| compound | space group | system | method | remark | result | expt. |
|---|---|---|---|---|---|---|
| WRuP2I2 | P-6m2, no. 187 | - | rev-vdW-DF2 | - | heat of formation 0.2 eV per atom | - |
| α-quartz GeO2 | P3221 | - | rigid-ion Morse (force field) | - | average volume per atom 17 Å^3/atom | volume 13.54 Å³/atom (298 K, diffraction) |
| In3GaPSb3 | Pmm2 | - | PBE | - | average volume per atom 32 Å^3/atom | - |
| vanadyl molybdate (VMoO5) | P4/n, no. 85 | (001) plane strained biaxially by -1.2% | r2SCAN | - | net magnetic moment μ 0.1 μB/atom | - |
| TaNb5N6 | P-6m2 | - | PBEsol | - | electronic density of states near the Fermi level (within about 0.4 eV) 0.144 states/eV per atom | - |
| SbAl2PAs2 | Cm | - | PBE+D3 | doubtful: the gap is so narrow that the bands may be crossed or inverted | computed smallest direct gap 0.910 eV | - |
| Cs3LuCl3Br3 | R3m, no. 160 | pressurized to 0.5 GPa | PET-OMAD-S (machine-learned potential) | - | average volume per atom 40 Å^3/atom | - |
| rock salt tantalum(IV) carbide | - | - | LDA | - | average volume per atom 11 Å^3/atom | volume 11.04 Å³/atom (diffraction) |
| MoIr9 | P-6m2, no. 187 | - | GFN1-xTB (tight binding) | - | wavenumber of the lowest-lying optical phonon at the Brillouin zone centre (negative if imaginary) 13.50 1/cm | - |
| ordered Ta0.25Nb0.75P | C2/m, no. 12 | - | MACE-MPA-0 (machine-learned potential) | without LO-TO splitting | highest-frequency Γ mode without LO–TO splitting 369 1/cm | - |
| ordered SnSi2.5Ge2.5C | R3m, no. 160 | uniaxial ε_[0001] = +2%, ε⊥ = 0 | PBE | - | average nearest-neighbor distance ⟨dNN⟩ 2.293 Å; d_min(Si–first shell) 1.926 Å; longest Si–X distance (X = first-shell neighbor) 2.457 Å | - |
| ordered WS1.5Te0.5 | P3m1, no. 156 | - | rev-vdW-DF2 | - | heat of formation -0.7 eV per atom | - |
| TaW | Cmmm, no. 65 | (001) plane strained biaxially by +2.4% | PBEsol | - | a 3.281 Å; lattice parameter b 4.673 Å; c-axis lattice parameter 4.405 Å; ρ 17.94 g/cc; average nearest-neighbor distance ⟨dNN⟩ 2.746 Å; d_min(Ta–first shell) 2.746 Å | - |
| lanthanum yttriate (LaYO3) | P-3m1, no. 164 | under biaxial strain of +1.6% in the (0001) plane, other dimensions fixed | LDA | - | hole effective mass (harmonic mean over directions) 9.115 m₀; E_strain 8.626 meV per atom; average in-plane stress (tensile positive) 5.848 GPa | - |
| CaBi2SnO6 | R-3, no. 148 | (0001) plane strained biaxially by -1.5% | PBE | - | average volume per atom 15 Å^3/atom | - |
| CrTiN2 | P4/mmm, no. 123 | - | LDA | - | net magnetic moment μ 0.6 μB/atom | - |
| FeCoB2 | P2_1/m, no. 11 | +0.75% strain applied along the [010] axis | PBE | - | a 3.952 Å; lattice parameter b 3.031 Å; c-axis lattice parameter 5.254 Å; ρ 7.197 g/cc; average nearest-neighbor distance ⟨dNN⟩ 1.960 Å; d_min(B–first shell) 1.817 Å | - |
| ordered Hf0.5Zr0.5Mo2N3 | C2/m, no. 12 | - | PET-OMat-S (machine-learned potential) | - | wavenumber of the lowest-lying optical phonon at the Brillouin zone centre (negative if imaginary) -189.7 1/cm | - |
| ordered Sc0.875In0.125N | C2/m, no. 12 | - | PET-OMat-S (machine-learned potential) | - | heat of formation -1.7 eV per atom | - |
| CuScPCl | R3m | - | r2SCAN+D3(BJ)-ATM | doubtful | electronic density of states near the Fermi level (within about 0.2 eV) 0.537 states/eV per atom | - |
| ilmenite-type manganese metagermanate | - | - | HSE06 | - | computed smallest direct gap 3.631 eV; largest local spin magnetic moment μ_spin 4.566 μB | ordered moment 4.6 μB (for Mn, at 4.2 K, by neutron diffraction, on a powder) |
| zirconium(IV) telluride (ZrTe2) | P6_3/mmc, no. 194 | - | rVV10 | - | ρ 5.993 g/cc; average nearest-neighbor distance ⟨dNN⟩ 2.956 Å; a 3.967 Å; c-axis lattice parameter 14.08 Å; minimum nearest-neighbour distance for Zr 2.956 Å | ZrTe2 (P-3m1): density 6.38 g/cm³ |
| Ga2AlPAs2 | P3m1, no. 156 | - | LDA | - | computed Eg 0.6 eV | - |
| α-elemental iron | - | - | RPBE | - | net magnetic moment μ 2.2 μB/atom | saturation moment per atom 2.2 μB (bulk) |
| Mn2Te3 | R-3c, no. 167 | - | r2SCAN | - | electronic density of states near the Fermi level (within about 0.2 eV) 0.576 states/eV per atom; largest local spin magnetic moment μ_spin 3.509 μB | - |
| olivine LiNiAsO4 | - | - | PBE+U | - | largest local spin magnetic moment μ_spin 1.800 μB | - |
| NbW2Si6 | C222 | - | PBE | - | heat of formation -0.4 eV per atom | - |
| TiTaAg2 | P4/mmm, no. 123 | - | PET-OMat-S (machine-learned potential) | - | wavenumber of the lowest-lying optical phonon at the Brillouin zone centre (negative if imaginary) 89.75 1/cm | - |
| Al2GeSiO7 | Cm, no. 8 | - | SevenNet-l3i5 (machine-learned potential) | - | average volume per atom 11 Å^3/atom | - |
| ordered AlP0.2As0.8 | Cm, no. 8 | - | GFN1-xTB (tight binding) | without LO-TO splitting | highest-frequency Γ mode without LO–TO splitting 406 1/cm | - |
| CrRuCl3Br3 | R3 | - | rev-vdW-DF2 | - | ρ 4.356 g/cc; average nearest-neighbor distance ⟨dNN⟩ 2.405 Å; a 6.140 Å; c-axis lattice parameter 17.48 Å; average Ru-site bond length (6 nearest neighbors) 2.435 Å | - |
| KMnH3 | Pm-3m | spins alternating (111) planes | PBE | - | net magnetic moment μ 0.0 μB/atom | - |